{"formula": "BAs", "sg": "Fmm2", "xc": "rev-vdW-DF2", "volumetric mass density [g/cm^3]": 3.736, "average nearest-neighbour interatomic distance [Å]": 1.957, "lattice parameter along the a axis [Å]": 3.396, "cell parameter along the c axis [Å]": 5.865, "mean bond length between the As site and its 3 nearest neighbours [Å]": 1.958, "measured": "BAs (zincblende, F-43m): density 5.22 g/cm³ (300 K)"}
{"formula": "MgScGaO4", "sg": "R3m", "case": "+1% uniaxial strain along [0001], other dimensions held", "xc": "DFT-PBEsol", "elastic strain energy [meV per atom]": 0.680, "uniaxial stress σ (positive in tension) [GPa]": 2.349}
{"formula": "CaZn2Sb2", "sg": "P-3m1", "xc": "DFT-PBEsol", "volume per atom [Å^3/atom]": 25, "measured": "volume 25.50 Å³/atom (diffraction)"}
{"formula": "rock-salt RbCl", "sg": "Fm-3m", "xc": "HSE06@PBE", "computed smallest direct gap [eV]": 6.236, "measured": "band gap 8.2 eV (NaCl type)"}